{"formula": "1T-zirconium(IV) selenide", "sg": "P-3m1, no. 164", "measured": "smallest direct gap 1.61 eV", "xc": "HSE06 hybrid DFT", "calculated lowest direct bandgap [eV]": 1.77}
{"formula": "ZnMnF6", "sg": "R-3", "xc": "r2SCAN meta-GGA", "ρ_calc [g cm⁻³]": 4.16, "decomposition energy (negative if stable) [meV/atom]": -77, "E_coh per atom [eV/atom]": 3.90}
{"formula": "B2 YRh (110) surface", "xc": "r2SCAN meta-GGA", "WF [eV]": 3.6}
{"formula": "Sr2Ti3O8", "sg": "C2/m, no. 12", "xc": "r2SCANh", "net magnetization [μB per atom]": 0.0}